{"compound": "barium monoferrite (BaFe2S4)", "method": "r²SCAN", "theoretical direct gap E_g^dir [eV]": 1.54}
{"compound": "intermetallic MnGa4", "space_group": "Pnnm, no. 58", "system": "(121) slab", "method": "r²SCAN", "surface energy [J/m2]": 0.8}
{"compound": "Co2FeSi (cobalt iron silicide)", "space_group": "Fm-3m, no. 225", "system": "(210) slab", "method": "r²SCAN", "work function [eV]": 4.5}
{"compound": "SrCoF5 (strontium cobalt fluoride)", "space_group": "P21/c, no. 14", "method": "r2SCAN+U", "magnetization M [μB/atom]": 0.0}
{"compound": "intermetallic TaAg2", "space_group": "P6/mmm, no. 191", "system": "(11-22) slab", "method": "r²SCAN", "work function [eV]": 4.4}
{"compound": "GeI2Cl2", "space_group": "C2/c", "method": "HSE06", "theoretical band gap [eV]": 3.5}
{"compound": "dicobalt germanide (Co2Ge)", "space_group": "Pnma, no. 62", "system": "compare: mixture", "method": "RPBE against the same mixture relaxed again", "RPBE energy relative to the mixture of competing phases [meV per atom]": 16}
{"compound": "Ca2BN2F", "space_group": "Pnma, no. 62", "method": "r²SCAN", "theoretical band gap [eV]": 3.4}
{"compound": "KNiTiS3 (potassium nickel titanium sulfide)", "space_group": "P21/m, no. 11", "method": "r²SCAN", "crystallographic density D_x [g cm⁻³]": 3.28, "energy relative to competing phases [meV per atom]": -14, "energy of cohesion [eV per atom]": 4.48}
{"compound": "Sr3Si4P6", "space_group": "P21/m, no. 11", "method": "r²SCAN", "crystallographic density D_x [g cm⁻³]": 3.17, "energy relative to competing phases [meV per atom]": 3, "energy of cohesion [eV per atom]": 4.19}
{"compound": "arsenopyrite-type RuSbTe", "system": "(11-1) slab", "method": "r²SCAN", "surface energy [J/m2]": 1.1}
{"compound": "MgGeP2", "space_group": "I-42d", "measured": "MgGeP2 (sphalerite, F-43m): band gap 2.0 eV", "method": "HSE06", "theoretical direct gap E_g^dir [eV]": 2.11}
{"compound": "Na2ZnS2 (sodium zinc sulfide)", "space_group": "Ibam, no. 72", "method": "r²SCAN", "volume [Å^3/atom]": 21}
{"compound": "Cu3NbO4 (copper niobium oxide)", "space_group": "I-42m, no. 121", "method": "the RPA on a reaction (on r2SCAN's orbitals, with some energies from r2SCAN)", "remark": "from its rivals", "RPA average voltage vs. Li down to 0.05 V [V]": 1.31}
{"compound": "Mn3CoSi4 (manganese cobalt silicide)", "space_group": "R3, no. 146", "method": "r²SCAN", "enthalpy of formation [eV per atom]": -0.3}
{"compound": "rocksalt titanium carbide", "measured": "cohesive energy 1370 kJ/mol (B1)", "method": "the RPA on formation and cohesion (on r2SCAN's orbitals)", "atomisation energy per atom within the random phase approximation (RPA) [eV per atom]": 6.75}
{"compound": "zinc cyanamide (ZnCN2)", "space_group": "I-42d, no. 122", "measured": "volume 13.16 Å³/atom (293 K, diffraction)", "method": "AFQMC on the volume (with the RPA's size correction)", "V_0 (AFQMC) [Å^3/atom]": 13.16, "relative AFQMC correction to the equilibrium volume [%]": 0.8, "bulk modulus from auxiliary-field quantum Monte Carlo [GPa]": 58}
{"compound": "silver bismuth sulfide (AgBiS2)", "space_group": "R-3m, no. 166", "method": "r²SCAN", "bulk modulus [GPa]": 68}
{"compound": "wolframite-type manganese molybdate", "method": "r2SCAN+U", "maximum local moment m_max [μB]": 4.11, "magnetic polarization J [T]": 0.00, "E(lowest non-FM order) − E(FM) [meV per magnetic atom]": -6}
{"compound": "magnesium cyanamide (MgCN2)", "space_group": "R-3m, no. 166", "method": "r²SCAN", "modulus of rigidity [GPa]": 31, "modulus of elasticity in tension [GPa]": 85}
{"compound": "LiPrGe2 (lithium praseodymium germanide)", "space_group": "Pnma, no. 62", "method": "r²SCAN", "remark": "4f moments left out", "magnetization M [μB/atom]": 0.0}
{"compound": "Ti3Sb (titanium antimonide)", "space_group": "I4/mcm, no. 140", "measured": "Ti3Sb (phase not stated): band gap 0 eV (a metal, no gap)", "method": "PBEsol+DMFT at 600 K with a fixed double counting, paramagnetic", "charge gap of the paramagnetic DMFT solution [eV]": 0.0, "DFT+DMFT mass enhancement factor": 1.25, "electronic specific heat coefficient γ per formula unit from dynamical mean-field theory [mJ/(mol K²)]": 15.0, "largest equal-time local moment ⟨m_z²⟩^(1/2) from dynamical mean-field theory (DMFT) [μB]": 1.69, "largest long-lived local moment along one axis in paramagnetic DMFT [μB]": 0.22}
{"compound": "NaCu3Ni4O12 (sodium copper nickel oxide)", "space_group": "Im-3, no. 204", "system": "(321) slab", "method": "r²SCAN", "surface energy [J/m2]": 1.6}
{"compound": "WCo7", "space_group": "P-6m2", "system": "(0001) surface", "method": "r²SCAN", "surface energy [J/m2]": 2.4}